{"compound": "ZnCdSn4O6", "space_group": "Cm, #8", "system": "+1.5% isotropic strain within the (010) plane", "method": "GGA-PBE", "lattice constant a [Å]": 10.05, "lattice constant b [Å]": 5.482, "lattice constant c [Å]": 8.724, "density [g/cm³]": 5.626, "mean distance to the nearest neighbour [Å]": 2.161, "shortest distance from O to its first shell of neighbours [Å]": 2.089}
{"compound": "HfZrO4", "space_group": "P21/m", "system": "+1% uniaxial strain along [100]", "method": "GGA-PBEsol", "longest distance from Hf to its first shell of neighbours [Å]": 2.059, "mean transverse strain [%]": -0.108}
{"compound": "CuIn", "space_group": "Pm-3m, #221", "method": "revTPSS", "density of states within about 0.2 eV of the Fermi level [states/eV per atom]": 0.405, "mean Fermi velocity [10⁵ m/s]": 10.55}
{"compound": "WZ InP", "system": "ε_[1-100] = +1.6%, uniaxial", "method": "GFN1-xTB (tight binding)", "volume [Å³ per atom]": 26.9, "expt.": "unstrained InP (F-43m): volume 25.03 Å³/atom (diffraction)"}
{"compound": "6H-ZnS", "space_group": "P63mc", "system": "started as P63mc (form 1)", "method": "LDA", "calculated smallest direct gap [eV]": 2.400, "expt.": "band gap 3.84 eV (6H)"}
{"compound": "MgCd2ZnTe4", "space_group": "I-4, #82", "system": "-1% isotropic strain within the (001) plane", "method": "GGA-PBE", "strain normal to the (001) plane [%]": 1.231}
{"compound": "RuCo2", "space_group": "P-3m1, #164", "method": "GGA-PBE", "remark": "not the ground state; doubtful: it includes the strain energy of another functional's geometry", "formation energy [eV per atom]": 0.22}
{"compound": "SrCa3F8", "space_group": "Pm-3m", "system": "+1% uniaxial strain along [111]", "method": "PBEsol+D3(BJ)", "calculated smallest direct gap [eV]": 6.984}
{"compound": "WN", "space_group": "P63mc, #186", "system": "starting from the wurtzite structure", "method": "RPBE", "remark": "doubtful: it includes the strain energy of another functional's geometry", "energy relative to the P63mc structure [meV/atom]": 85.31}
{"compound": "Ge", "space_group": "Ia-3, #206", "system": "-3% isotropic strain within the (111) plane", "method": "GGA-PBEsol", "lattice constant a [Å]": 6.864, "density [g/cm³]": 5.978, "mean distance to the nearest neighbour [Å]": 2.449, "shortest distance from Ge to its first shell of neighbours [Å]": 2.446, "longest distance from Ge to its first shell of neighbours [Å]": 2.480, "strain normal to the (111) plane [%]": 2.206, "expt.": "Ge (δ, cubic, Ia-3): density 5846 kg/m³ (metastable, decompressed from high pressure); unstrained Ge (Ia-3): a = 6.932 Å"}
{"compound": "WMoN2", "space_group": "P63/mmc", "system": "+2% uniaxial strain along [1-100]", "method": "GGA-PBEsol", "remark": "doubtful", "energy relative to the unstrained cell [meV/atom]": 5.738}
{"compound": "W2Se3Te", "system": "sheet", "method": "LDA", "calculated band gap [eV]": 1.39}